According to HISS, C-site B (site 6 of 8) in TiSi7C8 (space group Cm, No. 8) (1 in every 16 substituted) has a theoretical largest gap near E_F of 1.881 eV, a theoretical energy of the lowest unoccupied state relative to the highest occupied state of 1.881 eV, a total spin moment per cell of 1 μB and a max. atomic spin moment m_s of 0.291 μB. At the GW (G₀W₀@r2SCAN) level, a neutral missing Cd atom (site 1 of 3) in Cd3Zn2S2Te3 (space group Imm2, No. 44) (30-site supercell) shows a theoretical largest gap near E_F of 1.440 eV and a theoretical energy of the lowest unoccupied state relative to the highest occupied state of 1.440 eV. According to HSE06, Se-site Te (site 2 of 3) in Pb7S4Se3 (space group P1, No. 1) (1 in every 6 substituted) has a theoretical largest gap near E_F of 0.694 eV and a theoretical energy of the lowest unoccupied state relative to the highest occupied state of 0.694 eV. According to HSE06, B-site Zn (site 1 of 2) in tin tetraborate (SnB4O7) (space group Pmn21, No. 31) (1 in every 16 substituted) (remark: doubtful: a hybrid seldom loses a moment, so this one has probably kept a false state from its start) has a theoretical largest gap near E_F of 4.318 eV, a theoretical energy of the lowest unoccupied state relative to the highest occupied state of 0.000 eV, a total spin moment per cell of 0.000 μB and a max. atomic spin moment m_s of 0.000 μB. According to DD-RSH-CAM, Te-site Cl in LiLuSTe (space group P3m1, No. 156) (1 in every 9 substituted) has a theoretical largest gap near E_F of 2.310 eV and a max. atomic spin moment m_s of 0.080 μB. At the CAM-B3LYP level, W-site Au in tungstic oxide (WO3) (space group P-421m, No. 113) (doped with 12.5% gold) (remark: doubtful: the moment doesn't fit the electron count, so bands are partly filled on this k-mesh) shows a theoretical largest gap near E_F of 2.368 eV, a theoretical energy of the lowest unoccupied state relative to the highest occupied state of 0.000 eV, a total spin moment per cell of 0.500 μB and a max. atomic spin moment m_s of 0.092 μB. In the lab, undoped WO3 (P21/c) shows a band gap of 2.8 eV (approximate). At the HSE06 level, Zn substituting for Cu in Cu2CrGaO4 (space group C2/m) (1 in 8) shows a theoretical largest gap near E_F of 1.599 eV, a theoretical energy of the lowest unoccupied state relative to the highest occupied state of 0.777 eV, a total spin moment per cell of 1 μB and a max. atomic spin moment m_s of 2.618 μB. Experiment gives CuGa0.5Cr0.5O2 (alloy, rhombohedral delafossite, R-3m) an optical gap of 3.2 eV (film, 10 K, UV-Vis transmittance). According to HSE06, Zn substituting for Mg in MgAl2O4 spinel (space group Fd-3m) (1 in 8) has a theoretical largest gap near E_F of 6.991 eV and a theoretical energy of the lowest unoccupied state relative to the highest occupied state of 6.991 eV. According to B3LYP, a neutral I vacancy in LiIO3 (space group P3) (30-atom cell) (remark: doubtful) has a theoretical largest gap near E_F of 2.038 eV. When undoped LiIO3 (P63) is measured, the band gap is 4.0 eV (298 K). At the HLE17 level, BeCdO2 (space group I-42d) shows a theoretical largest gap near E_F of 2.345 eV and a theoretical energy of the lowest unoccupied state relative to the highest occupied state of 2.345 eV. According to HSE06, Pt substituting for Pd in Cs2PdS2 (space group Cmc21) (16.7% Pt) has a theoretical largest gap near E_F of 2.155 eV and a theoretical energy of the lowest unoccupied state relative to the highest occupied state of 2.155 eV. At the HSE06 level, H substituting for O in CuBiO2 (space group Immm) (1 in 16) shows a theoretical largest gap near E_F of 1.495 eV and a theoretical energy of the lowest unoccupied state relative to the highest occupied state of 0.000 eV. At the HSE06 level, Ag-site Hg in RbAg2PS2Se2 (space group C2, No. 5) (1 in every 8 substituted) shows a theoretical largest gap near E_F of 1.060 eV and a theoretical energy of the lowest unoccupied state relative to the highest occupied state of 0.000 eV. According to PBEsol, NaBaHgSb (space group F-43m) has a theoretical largest gap near E_F of 0.758 eV and a theoretical energy of the lowest unoccupied state relative to the highest occupied state of 0.758 eV. At the optB86b-vdW level, SrTa4O11 (space group P6322, No. 182) shows a theoretical largest gap near E_F of 3.607 eV and a theoretical energy of the lowest unoccupied state relative to the highest occupied state of 3.607 eV. According to HSE12s, In5Al3P3As5 (space group Pm, No. 6) has a theoretical largest gap near E_F of 1.589 eV and a theoretical energy of the lowest unoccupied state relative to the highest occupied state of 1.589 eV. According to PBEsol, a neutral Mg antisite on the Zn site (site 2 of 2) in MgHg2Zn2S5 (space group R3m, No. 160) (30-site supercell) has a theoretical largest gap near E_F of 0.753 eV and a theoretical energy of the lowest unoccupied state relative to the highest occupied state of 0.753 eV. According to rVV10, Hf2SnS4Se2 (space group P-3m1, No. 164) has a theoretical largest gap near E_F of 0.371 eV and a theoretical energy of the lowest unoccupied state relative to the highest occupied state of 0.371 eV. According to HISS, silicon disulfide (SiS2) (space group P21/c, No. 14) has a theoretical largest gap near E_F of 4.564 eV and a theoretical energy of the lowest unoccupied state relative to the highest occupied state of 4.564 eV. At the r2SCAN0 level, Al-site Ga in orthorhombic silver aluminum oxide (1 in every 8 substituted) shows a theoretical largest gap near E_F of 3.400 eV and a theoretical energy of the lowest unoccupied state relative to the highest occupied state of 3.400 eV. Measurements on undoped AgAlO2 (orthorhombic β, Pna21) find a band gap of 2.95 eV. At the mBEEF level, sodium bisulfide (NaHS) (space group R3m, No. 160) shows a theoretical largest gap near E_F of 4.303 eV and a theoretical energy of the lowest unoccupied state relative to the highest occupied state of 4.303 eV. According to PBEsol, MgCd3STe3 (space group P3m1, No. 156) has a theoretical largest gap near E_F of 0.780 eV and a theoretical energy of the lowest unoccupied state relative to the highest occupied state of 0.780 eV. According to r2SCAN, delafossite ScCuO2 (space group R-3m, No. 166) has a theoretical largest gap near E_F of 2.514 eV and a theoretical energy of the lowest unoccupied state relative to the highest occupied state of 2.514 eV. Experiment gives ScCuO2 (R-3m) an optical gap of 3.88 eV (3-layer polytype, powder, UV-vis absorption spectra). According to evGW@r2SCAN, Ba2LaFeO6 (space group Fm-3m, No. 225) has a theoretical largest gap near E_F of 2.472 eV and a theoretical energy of the lowest unoccupied state relative to the highest occupied state of 2.472 eV. At the DD-r2SCANH+SOC level, a neutral missing O atom in TlSbTeO6 (space group P312, No. 149) (27-site supercell) shows a theoretical largest gap near E_F of 4.265 eV and a theoretical energy of the lowest unoccupied state relative to the highest occupied state of 4.265 eV. According to PBEsol+SOC, geikielite (magnesium metatitanate) (space group R-3, No. 148) has a theoretical largest gap near E_F of 3.640 eV and a theoretical energy of the lowest unoccupied state relative to the highest occupied state of 3.640 eV. In experiments on it, the band gap is 3.7 eV (298 K). At the vdW-DF2 level, neutral interstitial Bi in Bi3O4Br (space group P4/mmm, No. 123) (32-site supercell) shows a theoretical largest gap near E_F of 0.634 eV and a theoretical energy of the lowest unoccupied state relative to the highest occupied state of 0.000 eV. At the optB88-vdW level, Ba2LaTaO6 (space group C2/m, No. 12) shows a theoretical largest gap near E_F of 3.676 eV and a theoretical energy of the lowest unoccupied state relative to the highest occupied state of 3.676 eV. According to HSE06, Li4Sr3Ge2N6 (space group C2/m) has a theoretical largest gap near E_F of 3.442 eV and a theoretical energy of the lowest unoccupied state relative to the highest occupied state of 3.442 eV. According to r2SCAN, dipotassium disulfide (KS) (space group P-62m, No. 189) has a theoretical largest gap near E_F of 1.824 eV and a theoretical energy of the lowest unoccupied state relative to the highest occupied state of 1.824 eV. At the r2SCANh level, zinc aluminate spinel shows a theoretical largest gap near E_F of 5.791 eV and a theoretical energy of the lowest unoccupied state relative to the highest occupied state of 5.791 eV. At the HSE06 level, a neutral missing Se atom in Li2SrSe2 (space group P-3m1, No. 164) (30-site supercell) shows a theoretical largest gap near E_F of 2.066 eV and a theoretical energy of the lowest unoccupied state relative to the highest occupied state of 1.459 eV.